Calculated properties

According to DFT-HSE06, Cs24Cr7MoO28 (space group P1) has an average volume per atom of 23.9 Å3/atom. According to r2SCANh, Au2Bi3 (space group P63/mmc) has an average volume per atom of 27.3 Å3/atom. According to DFT-r2SCAN, Ni15MoSi24 (space group No. 156) has an average volume per atom of 13.1 Å3/atom. At the DFT-r2SCAN level, Ga2AuGd (space group No. 63) shows an average volume per atom of 19.4 Å3/atom. At the DFT-r2SCAN level, Zr16InLu15O56 (space group No. 5) shows an average volume per atom of 15.7 Å3/atom. According to r2SCAN+rVV10, GaY2As (space group No. 63) has an average volume per atom of 24.3 Å3/atom. At the r2SCAN+U+rVV10 level, rhombohedral GeSb2Te4 shows an average volume per atom of 31.0 Å3/atom. At the r2SCAN+U+rVV10 level, Ca2MnF6 (space group P42/mnm) shows an average volume per atom of 14.7 Å3/atom. According to DFT-r2SCAN, SrCuZnP2O8 (space group No. 2) has an average volume per atom of 11.7 Å3/atom. At the r2SCAN+rVV10 level, fluorite CdF2 (space group No. 225) (no spin) shows an average volume per atom of 12.9 Å3/atom. Measurements on CdF2 (Fm-3m) find a volume of 13.03 Å³/atom (diffraction). According to DFT-r2SCAN, CoMo3B3 (space group No. 63) has an average volume per atom of 10.2 Å3/atom. According to r2SCAN+rVV10, γ-InSe (space group R3m) has an average volume per atom of 29.4 Å3/atom. According to DFT-r2SCAN, GaFe14Mn (space group No. 221) has an average volume per atom of 12.0 Å3/atom. At the DFT-r2SCAN level, AlTi7N8 (space group Fm-3m) shows an average volume per atom of 9.3 Å3/atom. According to r2SCAN+U, V2ScO6 (space group No. 1) has an average volume per atom of 11.9 Å3/atom. According to B3LYP, Ga32O47Se (space group No. 5) has an average volume per atom of 10.1 Å3/atom. At the r2SCAN+rVV10 level, GaCd2AgSe4 (space group No. 8) shows an average volume per atom of 26.4 Å3/atom. At the DFT-r2SCAN level, MoMn2B4 (space group Immm) shows an average volume per atom of 8.5 Å3/atom. At the PBE0 level, MoScO4 (space group No. 2) shows an average volume per atom of 11.4 Å3/atom. According to r2SCAN+rVV10, CsPrC2O6 (space group No. 2) has an average volume per atom of 14.7 Å3/atom. Experimentally, it has a volume of 14.95 Å³/atom (diffraction). According to DFT-r2SCAN, ZnKAs (space group No. 129) has an average volume per atom of 24.2 Å3/atom. Measurements on ZnKAs (P63/mmc) find a volume of 26.43 Å³/atom (diffraction). At the r2SCANh level, Sn8Nb7O28As (space group No. 8) shows an average volume per atom of 14.1 Å3/atom. At the DFT-r2SCAN level, hexagonal NiMnGe (space group No. 194) shows an average volume per atom of 13.1 Å3/atom. According to r2SCAN+rVV10, ScO2 (space group C2/m) has an average volume per atom of 10.4 Å3/atom. At the DFT-r2SCAN level, Sb8Te3 (space group R-3m) shows an average volume per atom of 32.7 Å3/atom. According to HSEsol, SnCa2Se4 (space group No. 65) has an average volume per atom of 27.9 Å3/atom. According to DFT-r2SCAN, W15Sc16PdN48 (space group No. 1) has an average volume per atom of 11.6 Å3/atom. At the DFT-r2SCAN level, Y4Ge3 (space group No. 220) shows an average volume per atom of 24.7 Å3/atom. At the DFT-r2SCAN level, HgSc4S2 (space group No. 63) shows an average volume per atom of 20.2 Å3/atom. According to r2SCAN+rVV10, Bi4PbS7 (space group No. 8) has an average volume per atom of 25.9 Å3/atom. According to DFT-r2SCAN, Al3Ni2 (space group No. 139) has an average volume per atom of 12.5 Å3/atom. At the PBE0 level, ZrHf7Ba16O32 (space group No. 123) shows an average volume per atom of 16.7 Å3/atom.